{"formula": "AlTaO4", "sg": "Cmmm", "xc": "revTPSS", "V/N [Å³/atom]": 10.5, "experiment": "AlTaO4 (C2/m): volume = 11.73 Å³/atom (diffraction)"}
{"formula": "VNi", "sg": "P21/m", "case": "+0.8% uniaxial strain along [010]", "xc": "PBEsol", "V/N [Å³/atom]": 11.5}
{"formula": "ZB GaAs", "xc": "HSE06", "V/N [Å³/atom]": 22.9, "experiment": "volume = 22.59 Å³/atom (diffraction)"}
{"formula": "HfZr2GeO8", "sg": "Cmm2", "xc": "MACE-MPA-0 (machine-learned potential)", "V/N [Å³/atom]": 12.3}
{"formula": "cubic Sr₃GeO₅", "sg": "P-43m, no. 215", "xc": "rigid-ion Morse (force field)", "V/N [Å³/atom]": 17.4}
{"formula": "trigonal BaMgAg₂In₂", "sg": "P-3m1, no. 164", "xc": "optB86b-vdW", "V/N [Å³/atom]": 26.1}
{"formula": "orthorhombic Ru₃PdAl₄", "sg": "Pmmm, no. 47", "xc": "r²SCAN", "V/N [Å³/atom]": 13.4}
{"formula": "trigonal Ge₃Si₂C", "sg": "P3m1, no. 156", "case": "+0.8% isotropic strain within the (11-20) plane", "xc": "GFN1-xTB (tight binding)", "V/N [Å³/atom]": 20.0}
{"formula": "rhombohedral HgIn₄Sb₄S", "sg": "R3m, no. 160", "xc": "PBEsol", "V/N [Å³/atom]": 32.9}
{"formula": "rhombohedral MoPd₃", "sg": "R-3m, no. 166", "xc": "EAM (force field)", "V/N [Å³/atom]": 15.4}
{"formula": "orthorhombic Y₂AlN₃", "sg": "Immm, no. 71", "case": "+1.6% isotropic strain within the (010) plane", "xc": "r²SCAN", "V/N [Å³/atom]": 13.0}
{"formula": "rhombohedral SrPbS₂", "sg": "R-3m, no. 166", "xc": "PET-OMat-S (machine-learned potential)", "V/N [Å³/atom]": 27.6}